First-principles data

crystal	space group	observed	method	E<sub>form</sub> [eV atom⁻¹]
Li2SiN2	P-3m1	-	HSE06	-0.71
Cd<sub>2</sub>Hg	Fmm2	-	r2SCAN+rVV10	0.01
SnPa<sub>2</sub>H<sub>4</sub>	I4/mcm	-	r2SCAN	-0.42
ZnCdCl<sub>4</sub>	I-4	-	r2SCAN+D4	-1.37
GaPdMg<sub>2</sub>	Fm-3m	-	PBEsol	-0.41
L10 AuCu	-	formation enthalpy -18 kJ/mol, or -0.0932 eV per atom (at 320 K, by liquid tin solution calorimetry)	r2SCAN	-0.05
RhThP	P6<sub>3</sub>/mmc	-	r2SCAN	-1.45
RhCa<sub>2</sub>Sr	Cmcm	-	r2SCAN	-0.26
TcAgCa<sub>2</sub>O<sub>6</sub>	P2<sub>1</sub>/c	-	r2SCAN	-2.04
CuCa<sub>2</sub>Cl<sub>5</sub>	C2/m	-	r2SCAN+rVV10	-2.18
Cs3PdF5	P4/mbm	-	r2SCAN+rVV10	-2.53
AuBaGe	Imm2	-	r2SCAN	-0.72
BiTlF<sub>6</sub>	R-3	-	r2SCAN	-2.09
CuLuTeSe	P2<sub>1</sub>/m	-	r2SCAN	-1.16
Hf<sub>3</sub>Ba<sub>5</sub>Sb<sub>2</sub>O<sub>15</sub>	C2/m	-	r2SCAN	-3.07
Ca3PN	Pnma	-	r2SCAN+rVV10	-1.28